DFT results

Within DFT (r2SCAN), YScNpO6 [P-31c] is found to have a ΔE_f of -3.50 eV per atom.
AlRh₅ [No. 65] was studied in DFT (r2SCAN), where its ΔE_f equals -0.32 eV per atom.
Within r2SCAN+rVV10, Na₂PaSe₆U₂ [No. 12] is found to have a ΔE_f of -1.56 eV per atom.
Within DFT (r2SCAN), Rb3Bi(AsO4)2 [P-3m1] is found to have a ΔE_f of -1.69 eV per atom.
Within DFT (r2SCAN), AlZn₃Zr₂ [No. 69] is found to have a ΔE_f of -0.43 eV per atom.
Within r2SCAN+rVV10, C4H9NO3 [P212121] is found to have a ΔE_f of -0.54 eV per atom. Experimentally, C4H9NO3 (P212121) has a formation enthalpy of -776.3 kJ/mol, or -0.4733 eV/atom.
Within r2SCAN+U, Ta3W(PO4)6 [R3] is found to have a ΔE_f of -2.70 eV per atom.
BaCu2SnSe3S [P1] was studied in r2SCAN+rVV10, where its ΔE_f equals -0.86 eV per atom.
BrHNa₂S [No. 11] was studied in DFT (r2SCAN), where its ΔE_f equals -1.21 eV per atom.
Within DFT (r2SCAN), Li₃S₆TiY₂ [No. 12] is found to have a ΔE_f of -1.93 eV per atom.
Ni3InSnS2 [R-3m] was studied in DFT (r2SCAN), where its ΔE_f equals -0.45 eV per atom.
Within DFT (r2SCAN), BeLi₂Se₄Si [No. 82] is found to have a ΔE_f of -1.00 eV per atom.